HfTeSe4 (C2/m) / rVV10 / V/N: 27.4 Å^3/atom
PbCd3Se2Te2 (Amm2) / PET-MAD-S 1.6 (machine-learned potential) / Hill-averaged shear modulus GH: 12.95 GPa / polycrystalline Young's modulus (Hill): 34.53 GPa / isotropic Poisson ratio (VRH): 0.334 / longitudinal sound velocity vl (polycrystalline): 2.920 km/s / polycrystalline transverse sound velocity: 1.459 km/s / θD from the mean sound velocity: 152.4 K
TiTa2C2 (Immm) / DFT-HSE06 / bulk modulus K: 234 GPa
AcLuSe3 (Cmcm) / DFT-HSE06 (remark: without LO-TO splitting) / ω_max(Γ): 211 1/cm
SrCdAsI (R-3m), (0001)-plane biaxial strain: +2%, cell clamped out of plane / TASK / calculated smallest direct gap: 1.306 eV
TaMoW2 (P2/m) / r²SCAN+SOC / ΔEf: -0.08 eV/atom
Ti2Si3 (Fdd2) / DFT-r2SCAN / resistivity ρ at 300 K: 55.1 micro-ohm cm
CuPtAl2 (Cmmm) / r²SCAN+SOC (remark: doubtful) / mean carrier speed at the Fermi energy: 10.49 10⁵ m/s
chalcopyrite MgSiN2 (I-42d), +3% biaxial strain in the (001) plane / DD-RSH-CAM / calculated smallest direct gap: 5.891 eV; vs experiment: MgSiN2 (Pna21): smallest direct gap = 6.35 eV (film, optical transmittance)
L12 Pt3In (Pm-3m), uniaxial [001] strain of +3.6%, laterally clamped / PET-OMat-S (machine-learned potential) / lowest zone-centre optic mode frequency (negative when imaginary): 79.99 1/cm
Zr2SiGeO8 (I-4m2) / r²SCANh / calculated band gap: 6.18 eV
Li2MgHfSe4 (P2/m) / r²SCAN+rVV10 / electron band mass: 0.43 mₑ
BaPtNi (Imma) / DFT (LDA) / N(E) within ~0.4 eV of EF: 0.580 states/eV per atom
MoNi4 (I4/m), +3% biaxial strain in the (001) plane, other dimensions held / revTPSS / N(E) within ~0.2 eV of EF: 1.083 states/eV per atom
HfZr3C4 (I4/mmm) / DFT-PBEsol / N(E) within ~0.2 eV of EF: 0.144 states/eV per atom
CuAlSTe (I2_12_12_1) / DFT-PBEsol / electron band mass: 0.18 mₑ
TaNiCo4 (F-43m) / DFT-PBEsol / lowest zone-centre optic mode frequency (negative when imaginary): 86.12 1/cm
KLiAgVTe4 (I-4) / PET-MAD-S 1.6+D3(BJ) (machine-learned potential) / stiffness matrix element C44: 8.60 GPa / isotropic Poisson ratio (VRH): 0.337 / longitudinal sound velocity vl (polycrystalline): 2.747 km/s / polycrystalline transverse sound velocity: 1.361 km/s / θD from the mean sound velocity: 144.2 K
MgLa2SiO6 (I4/m), (001)-plane biaxial strain: +2.4%, cell clamped out of plane / DD-r²SCANH+SOC / calculated band gap: 5.94 eV
Hf2AlSiGe (Imm2) / BLYP / N(E) within ~0.2 eV of EF: 0.431 states/eV per atom
TiRuNiAl (F-43m) / DFT-r2SCAN / lowest zone-centre optic mode frequency (negative when imaginary): 200.4 1/cm
zinc silicon nitride (ZnSiN2) (R3m), biaxial ε∥ = -1%, (10-10) plane / rev-vdW-DF2 / V/N: 10.5 Å^3/atom
fluorite-type platinum dialuminide (Fm-3m), under +2.25% shear between [001] and [110] / DFT-PBEsol / N(E) within ~0.2 eV of EF: 0.394 states/eV per atom / mean carrier speed at the Fermi energy: 9.872 10⁵ m/s / elastic strain energy: 1.373 meV/atom / τ_shear: 1.090 GPa
AcAlF6 (R-3m), at 8 GPa / HSE06+BSE / n(589 nm) with excitonic effects: 1.609
MnOsSi4 (P4/mmm) / DFT-r2SCAN / N(E) within ~0.4 eV of EF: 0.359 states/eV per atom / highest Γ-point phonon frequency of the simulation cell: 567.7 1/cm
Tl2O2ClI (Pmm2) / r²SCAN+D3(BJ) (remark: doubtful: the gap is so narrow that the bands may be crossed or inverted) / calculated band gap: 0.11 eV
Sc2InTe (R3m), lattice parameters set to Sc2InSe values / DFT-HSE06 / N(E) within ~0.2 eV of EF: 0.502 states/eV per atom
ZnScGaSe2STe (P1) / DFT-PBEsol (remark: doubtful) / directionally averaged hole effective mass (harmonic mean): 0.820 mₑ
rock-salt MgSe (Fm-3m) / DFT-PBEsol / average κL at 300 K: 11.94 W/mK / isotopically pure lattice thermal conductivity κ_pure at 300 K, averaged over x, y and z: 12.29 W/mK
MgZnRb2F6 (Fm-3m) / DFT-PBEsol / calculated band gap: 5.59 eV
chalcopyrite CuGaS2 (I-42d), +1.5% biaxial strain in the (001) plane / PET-MAD-S 1.6 (machine-learned potential) / lowest zone-centre optic mode frequency (negative when imaginary): 73.64 1/cm
Sc2CuAgSe4 (Cm), under an applied pressure of 3 GPa / DFT-PBEsol (remark: without LO-TO splitting) / ω_max(Γ): 282 1/cm